Calculated properties

isotropic Eliashberg theory in r2SCAN gives B1 scandium monoselenide an isotropic Eliashberg Tc (r2SCAN) of 10.1 K.
isotropic Eliashberg theory in r2SCAN predicts that tetragonal W2B (ditungsten boride) (space group #87) has an isotropic Eliashberg Tc (r2SCAN) of 5.5 K. In experiments on W2B (I4/mcm), the superconducting temperature is 3.1 K.
isotropic Eliashberg theory in r2SCAN predicts that rhombohedral Hf4N5Zr (space group #160) has an isotropic Eliashberg Tc (r2SCAN) of 18.2 K.
isotropic Eliashberg theory in r2SCAN gives tetragonal P2Pd2Sr (space group #139) an isotropic Eliashberg Tc (r2SCAN) of 1.1 K. As measured, P2Pd2Sr (I4/mmm) has a superconducting temperature of 0.7 K (by heat capacity, on a single crystal).
isotropic Eliashberg theory in r2SCAN predicts that Zr6ZnBi2 (space group P-62m) has an isotropic Eliashberg Tc (r2SCAN) of 0.0 K.
isotropic Eliashberg theory in r2SCAN gives triclinic Ag4Al2Zn3 (space group #2) an isotropic Eliashberg Tc (r2SCAN) of 0.0 K.
isotropic Eliashberg theory in r2SCAN predicts that rhombohedral Lu3Pt4 (space group #148) has an isotropic Eliashberg Tc (r2SCAN) of 0.0 K.
isotropic Eliashberg theory in r2SCAN gives BaTh3As4 (space group P63/mmc) an isotropic Eliashberg Tc (r2SCAN) of 0.0 K.
isotropic Eliashberg theory in r2SCAN predicts that monoclinic La2Pt3Si (space group #11) has an isotropic Eliashberg Tc (r2SCAN) of 2.1 K.
isotropic Eliashberg theory in r2SCAN gives rock-salt YS (space group Fm-3m) an isotropic Eliashberg Tc (r2SCAN) of 4.4 K. In experiments on it, the superconducting temperature is 2.8 K (single crystal, specific heat jump).
isotropic Eliashberg theory in r2SCAN gives rock-salt scandium monocarbide (space group #225) an isotropic Eliashberg Tc (r2SCAN) of 7.0 K.
isotropic Eliashberg theory in r2SCAN gives monoclinic HfNZr4 (space group #15) an isotropic Eliashberg Tc (r2SCAN) of 0.2 K.
isotropic Eliashberg theory in r2SCAN predicts that trigonal HfN3Zr2 (space group #164) has an isotropic Eliashberg Tc (r2SCAN) of 13.2 K.
isotropic Eliashberg theory in r2SCAN predicts that rhombohedral SbSc5Te4 (space group #166) has an isotropic Eliashberg Tc (r2SCAN) of 0.0 K.
isotropic Eliashberg theory in r2SCAN predicts that AuAs2 (space group Pa-3) has an isotropic Eliashberg Tc (r2SCAN) of 0.2 K.
isotropic Eliashberg theory in r2SCAN gives rhombohedral Hf4N3 (space group #166) an isotropic Eliashberg Tc (r2SCAN) of 2.8 K.
isotropic Eliashberg theory in r2SCAN gives orthorhombic GaGeTi (space group #63) an isotropic Eliashberg Tc (r2SCAN) of 0.4 K.
isotropic Eliashberg theory in r2SCAN gives 1H-AlCaSi an isotropic Eliashberg Tc (r2SCAN) of 5.1 K. In experiments on AlCaSi (P-6m2), the superconducting temperature is 6.5 K (by susceptibility, resistivity and heat capacity, on a single crystal).
isotropic Eliashberg theory in r2SCAN predicts that hexagonal B4NbV (space group #191) has an isotropic Eliashberg Tc (r2SCAN) of 2.7 K.
isotropic Eliashberg theory in r2SCAN predicts that orthorhombic Hf3MgO (space group #63) has an isotropic Eliashberg Tc (r2SCAN) of 0.3 K.
isotropic Eliashberg theory in r2SCAN predicts that tetragonal BCaNNi (space group #129) has an isotropic Eliashberg Tc (r2SCAN) of 0.3 K. As measured, it has a superconducting temperature of 2.2 K (synthesized at high pressure).
isotropic Eliashberg theory in r2SCAN predicts that rhombohedral CuGa4Pd3 (space group #146) has an isotropic Eliashberg Tc (r2SCAN) of 0.0 K.
isotropic Eliashberg theory in r2SCAN predicts that orthorhombic B3Mo3Ni (space group #63) has an isotropic Eliashberg Tc (r2SCAN) of 0.2 K.
isotropic Eliashberg theory in r2SCAN predicts that cubic InPd2Y (space group #225) has an isotropic Eliashberg Tc (r2SCAN) of 1.4 K.